Calculated properties

When Zn2GaTaN4 (zinc gallium tantalum nitride) (I-4) (temperature: 300, grain: 20) is calculated with Boltzmann equation in PBEsol, the average lattice thermal conductivity at 300 K from the Boltzmann transport equation (PBEsol) is 42.88 W m⁻¹ K⁻¹ and the κL (PBEsol, 300 K, grain size 20 nm) is 7.30 W m⁻¹ K⁻¹. When Th2O2NF (R-3m) (temperature: 300) is calculated with Boltzmann equation in PBEsol, the average lattice thermal conductivity at 300 K from the Boltzmann transport equation (PBEsol) is 8.90 W m⁻¹ K⁻¹. We ran Boltzmann equation in PBEsol on SrNb2S4 (strontium niobium sulfide) (Imm2) (temperature: 300) and found that its average lattice thermal conductivity at 300 K from the Boltzmann transport equation (PBEsol) is 10.00 W m⁻¹ K⁻¹. When BeAuScS3 (beryllium gold scandium sulfide) (P-3m1) (temperature: 300) is calculated with Boltzmann equation in PBEsol, the average lattice thermal conductivity at 300 K from the Boltzmann transport equation (PBEsol) is 7.01 W m⁻¹ K⁻¹. We ran Boltzmann equation in PBEsol on Ba5Zr2O9 (P2/c) (temperature: 300) and found that its average lattice thermal conductivity at 300 K from the Boltzmann transport equation (PBEsol) is 1.36 W m⁻¹ K⁻¹, its phonon thermal conductivity κph in the direction where it is lowest, from the Boltzmann equation with the PBEsol functional at 300 K is 1.13 W m⁻¹ K⁻¹, its lattice thermal conductivity anisotropy κ_max/κ_min at 300 K (PBEsol, BTE) is 1.49, its PBEsol-BTE average phonon linewidth normalized by frequency at 300 K is 7.1 % and its interband tunnelling share of κ_lat at 300 K (Boltzmann equation, PBEsol functional) is 36 %. When PdO2 (Pnnm) (temperature: 300) is calculated with Boltzmann equation in PBEsol, the average lattice thermal conductivity at 300 K from the Boltzmann transport equation (PBEsol) is 96.85 W m⁻¹ K⁻¹. We ran Boltzmann equation in PBEsol on BaSr2UN4 (barium strontium uranium nitride) (Fmm2) and found that its average lattice thermal conductivity at 300 K from the Boltzmann transport equation (PBEsol) is 2.40 W m⁻¹ K⁻¹. When RhF3 (rhodium fluoride) (R-3c) (temperature: 300) is calculated with Boltzmann equation in PBEsol, the average lattice thermal conductivity at 300 K from the Boltzmann transport equation (PBEsol) is 24.96 W m⁻¹ K⁻¹. When rhombohedral LaAlO3 (R-3c) (temperature: 300, grain: 20) is calculated with Boltzmann equation in PBEsol, the average lattice thermal conductivity at 300 K from the Boltzmann transport equation (PBEsol) is 7.93 W m⁻¹ K⁻¹, the phonon thermal conductivity κph in the direction where it is lowest, from the Boltzmann equation with the PBEsol functional at 300 K is 7.24 W m⁻¹ K⁻¹, the lattice thermal conductivity anisotropy κ_max/κ_min at 300 K (PBEsol, BTE) is 1.28, the PBEsol-BTE average phonon linewidth normalized by frequency at 300 K is 2.3 %, the interband tunnelling share of κ_lat at 300 K (Boltzmann equation, PBEsol functional) is 9 % and the directionally averaged κL at 300 K for 20 nm grains from the PBEsol phonon BTE is 5.77 W m⁻¹ K⁻¹. Measurements on LaAlO3 (R-3c) find a thermal conductivity of 9 W/(m K) (295 K). When ScTaO4 (scandium tantalum oxide) (I-4m2) (temperature: 300) is calculated with Boltzmann equation in PBEsol, the average lattice thermal conductivity at 300 K from the Boltzmann transport equation (PBEsol) is 11.57 W m⁻¹ K⁻¹. We ran Boltzmann equation in PBEsol on Be2CuBS4 (I-42m) (temperature: 300) and found that its average lattice thermal conductivity at 300 K from the Boltzmann transport equation (PBEsol) is 25.02 W m⁻¹ K⁻¹, its phonon thermal conductivity κph in the direction where it is lowest, from the Boltzmann equation with the PBEsol functional at 300 K is 24.53 W m⁻¹ K⁻¹, its lattice thermal conductivity anisotropy κ_max/κ_min at 300 K (PBEsol, BTE) is 1.06, its PBEsol-BTE average phonon linewidth normalized by frequency at 300 K is 0.7 % and its interband tunnelling share of κ_lat at 300 K (Boltzmann equation, PBEsol functional) is 1 %.